WCr2B3 in Cmcm was studied in PBE, where its density of states within about 0.4 eV of the Fermi energy equals 0.647 states/eV per atom and its relative energy E_rel (reference: Amm2 ordering) equals -4.413 meV/atom.

B2Te5 in I4/m was studied in PBEsol, where its c13 equals 10.24 GPa, its c33 equals 116.7 GPa, its c44 equals 20.87 GPa, its Hill-averaged Poisson ratio equals 0.151, its isotropic aggregate V_P equals 3.154 km s⁻¹ and its isotropic aggregate V_S equals 2.022 km s⁻¹.

Zn8S2Se3Te3 in Pm (-4.5% biaxial strain in the (001) plane) was studied in GLLB-SC, where its directional harmonic mean hole mass ⟨1/m_h*⟩⁻¹ equals 0.281 m0.

Within rev-vdW-DF2, HPbOCl in Pnma is found to have an a of 7.086 angstrom, a cell length b of 4.030 angstrom, a lattice parameter c of 9.737 angstrom, a D_calc of 6.202 g/cm3, an average nearest-neighbour interatomic distance of 1.753 angstrom and a minimum distance from Cl to its nearest neighbors of 2.627 angstrom. In experiments on it, a = 7.111, b = 4.02, c = 9.699 Å (diffraction, on the paper's own axes) and the density is 6.24 g/cm³ (laurionite, specific gravity).

Within HSE06, a 2D sheet of Ga2SeS (+2% uniaxial strain along the shortest lattice vector) is found to have a theoretical lowest direct band-gap energy E_dir of 2.860 eV.

Within MACE-MPA-0 (machine-learned potential), LiAg2Sn in P42/mmc is found to have an E_form of -0.15 eV atom⁻¹.

Within CHGNet 0.3.0 (machine-learned potential), zincite (ZnO) (+2.4% [0001] uniaxial strain) is found to have a V/N of 12.5 Å³/atom. As measured, unstrained ZnO (P63mc) has a volume of 11.90 Å³/atom (293 K, diffraction).

HgMgSnSe2S2 in C2 was studied in PET-OMAD-S (machine-learned potential), where its E_form equals -0.56 eV atom⁻¹.